First-principles data

Within PBEsol, PrAlH6 in R-3m, No. 166 is found to have a lattice parameter along the a axis of 6.278 Å, a c of 6.090 Å, a crystallographic density Dx of 4.169 g cm⁻³ and an average nearest-neighbor distance of 1.805 Å. In experiments on PrAlH6 (R-3m), a = 6.411, c = 6.212 Å (powder, diffraction refinement).